Task: estimate the rev-vdW-DF2 result for Sn2WMoS8 in P3m1 (-1% uniaxial strain along [1-100]) (remark: doubtful: the cells may differ in a second way, such as a distortion that only some of them made, so their differences needn't come from the stated change).
Answer: volume 20 Å³ per atom

Q: What does rVV10 give for C6H6GaIO2 in P-1, triclinic?
A: The volume is 12 Å³ per atom.

Task: estimate the MACE-MPA-0 (machine-learned potential) result for Mg4Pt2GaGe in P-6m2.
Answer: volume 18 Å³ per atom

Task: estimate the DFT (r2SCAN) result for YVO3 in Pm-3m, cubic (remark: doubtful).
Answer: volume 11 Å³ per atom
Measurements on YVO3 (Pnma) find a volume of 11.14 Å³/atom (diffraction).

Q: What does DFT (r2SCAN) give for CsGeSbI6 in P-31m, trigonal?
A: The volume is 47 Å³ per atom.

Task: estimate the non-SCC DFTB (tight binding) result for SiO2 in P212121, orthorhombic ((010) biaxial strain, ε = +1%).
Answer: volume 14 Å³ per atom
When unstrained SiO2 (P3221) is measured, the volume is 13.03 Å³/atom (diffraction).

Task: estimate the DFT (PBEsol) result for CoGa2O6 in Pnnm (spins alternating (001) planes).
Answer: volume 10 Å³ per atom

Task: estimate the PET-OMAD-S (machine-learned potential) result for B4NP2As in P3m1, trigonal.
Answer: volume 11 Å³ per atom

Q: What does DFT (PBEsol) give for RuPtGe2Si2 in R-3m?
A: The volume is 16 Å³ per atom.

Task: estimate the HISS result for Ta2HfGe3C6 in P3m1.
Answer: volume 13 Å³ per atom

Q: What does EAM (force field) give for Ti2Co3Ni2Al3 in P4mm, tetragonal (pressure: 8 GPa)?
A: The volume is 13 Å³ per atom.

Task: estimate the HSEsol result for Sc2C in P-3m1, trigonal ((0001) biaxial strain, ε = -0.75%).
Answer: volume 17 Å³ per atom

Task: estimate the rVV10 result for VMo3Se5Te3 in P3m1, trigonal.
Answer: volume 23 Å³ per atom

Task: estimate the rSCAN result for MgPd3Cu2 in P-3m1 (+1.5% biaxial strain in the (10-10) plane).
Answer: volume 14 Å³ per atom

Q: What does HSE12s give for Ni5In2 in Cccm, orthorhombic?
A: The volume is 13 Å³ per atom.

Task: estimate the MACE-MPA-0 (machine-learned potential) result for Ti2NbSiGe5 in C2, monoclinic.
Answer: volume 16 Å³ per atom